Simulation summary

| crystal | space group | system | method | remark | result | experiment |
|---|---|---|---|---|---|---|
| InGaPAs | Pmm2 | (010) surface, 14.2 Å film | HSE | - | theoretical minimum direct band gap 1.401 eV | - |
| GaB2P2Sb | P3m1 | - | HSEsol | - | theoretical minimum direct band gap 1.178 eV; hole eff. mass (directional harmonic avg.) 0.237 m₀ | - |
| YSeO₃F(0 1 0) surface | P2₁/m, no. 11 | slab thickness = 3.5 Å | HISS | - | theoretical minimum direct band gap 6.342 eV | - |
| indium monoantimonide(1 0 1) surface | P4₂/mnm, no. 136 | slab thickness = 12.0 Å | HSE | - | theoretical minimum direct band gap 1.284 eV | bulk InSb (zinc blende, F-43m): band gap = 0.17 eV (300 K, FTIR transmittance) |
| RbSrCl₂Br(1 0 0) surface | P4/mbm, no. 127 | slab thickness = 7.6 Å | GW (G0W0@r2SCAN) | doubtful | theoretical minimum direct band gap 7.991 eV | - |
| MgAg₂GeSe₄(1 0 0) surface | I4̄, no. 82 | slab thickness = 11.9 Å | LDA | - | theoretical minimum direct band gap 0.989 eV | - |
| Pb₃SSeTe(1 1 0) surface | P2₁/m, no. 11 | slab thickness = 7.7 Å | HSE | - | theoretical minimum direct band gap 1.926 eV | - |
| ordered Mg₀.₅Zn₀.₅S | P3m1, no. 156 | - | HSE12 | - | theoretical minimum direct band gap 3.999 eV | - |